Benchmark for C20H12F6O4 (P-1)

Volume: calculated: r2SCAN+rVV10 9.76 Å³/atom | lab: 10.50 Å³/atom (203 K, diffraction)